Formula; Space group; Case; Theory; Remark; Result; expt.
MgSc2S4; Fd-3m; -; HSE03; -; computed minimum direct energy gap 2.384 eV; band gap = 3.0 eV (powder, 300 K, optical)
TaMnCoAl; F-43m; [110] axis strained uniaxially by +1.5%; DFT (PBE); doubtful: the gap is so narrow that the bands may be crossed or inverted; computed minimum direct energy gap 0.076 eV; -
W2SeTe3; P3m1; at 4 GPa; PBE+D3(BJ); -; average volume per atom 21.7 A^3/atom; -
α-tungsten diphosphide; -; [100] axis strained uniaxially by -1.5%; DFT (PBEsol); -; "cell length a 8.335 Å; b-axis length 3.155 Å; unit cell dimension c 7.463 Å; volumetric mass density 9.498 g/cm^3; average nearest-neighbour interatomic distance 2.367 Å; shortest center-to-vertex distance in the P coordination polyhedron 2.171 Å"; "WP2 (alpha, monoclinic OsGe2-type, C2/m): a = 8.49, b = 3.162, c = 7.456 Å (single crystal, single-crystal X-ray diffraction, on the paper's own axes); unstrained WP2 (α, C2/m): density = 9.3 g/cm³"
CuAu-ordered InGaSb2; P-4m2; -; DFT (r2SCAN); doubtful: it includes the strain energy of another functional's geometry; total energy with respect to the Cm structure -236.1 meV/atom; -
CdAl2HfO6; P-3m1; -; GW (G₀W₀@PBE); -; computed minimum direct energy gap 3.332 eV; -
In4P2NSb; Cm; -; DFT (r2SCAN); -; average distance from the N site to its 4 nearest neighbors 2.250 Å; -
2H-tungsten diselenide; -; [1-100] axis strained uniaxially by +2%; DFT (r2SCAN); -; computed minimum direct energy gap 1.572 eV; WSe2 (P63/mmc): smallest direct gap = 1.69 eV (as the energy of the A exciton, extrapolated to 0 K, by reflectance contrast spectroscopy, on a flake 20 nm thick)
Gd2O3; P-4m2; -; PET-OMat-S (machine-learned potential); -; compression modulus 103 GPa; Gd2O3 (cubic C-type, Ia-3): bulk modulus = 118 GPa (Birch-Murnaghan fit with free pressure derivative 13.9, uncertainty 21 GPa, high-pressure XRD)
CaZn2; P6/mmm; (0001) biaxial strain, ε∥ = +2%, ε⊥ = 0; DFT (PBE); -; "density of electronic states g(E) within roughly 0.2 eV on either side of the Fermi level 0.670 states/eV per atom; Fermi velocity averaged over the Fermi surface 5.709 10⁵ m/s; average in-plane stress (σxx + σyy)/2 (tensile > 0) 2.146 GPa"; -
SbNiO3; R-3c; -; revPBE; -; computed E_gap 0.00 eV; -
TaN (tantalum mononitride); P6_3/mmc; fixed MoN cell; WC; -; "density of electronic states g(E) within roughly 0.2 eV on either side of the Fermi level 0.247 states/eV per atom; Fermi velocity averaged over the Fermi surface 5.404 10⁵ m/s"; -
Sn3Ge; P-4m2; (001) plane strained biaxially by -2.4%; DFT (r2SCAN); -; "density of electronic states g(E) within roughly 0.2 eV on either side of the Fermi level 0.045 states/eV per atom; energy difference ΔE with respect to the unstrained lattice 9.298 meV/atom; average in-plane stress (σxx + σyy)/2 (tensile > 0) -2.032 GPa"; -
Hf2ZrBC2; P3m1; -; DFT (PBEsol); -; density of electronic states g(E) within roughly 0.2 eV on either side of the Fermi level 0.241 states/eV per atom; -
Ag2PbSnSe4; I-4; under +1.12% shear between [110] and [001]; DFT (PBE); doubtful; hole effective mass (harmonic mean over directions) 0.740 m_0; -
Mo7Ag; C2/m; +2% biaxial strain in the (001) plane; DFT (PBEsol); -; average volume per atom 15.8 A^3/atom; -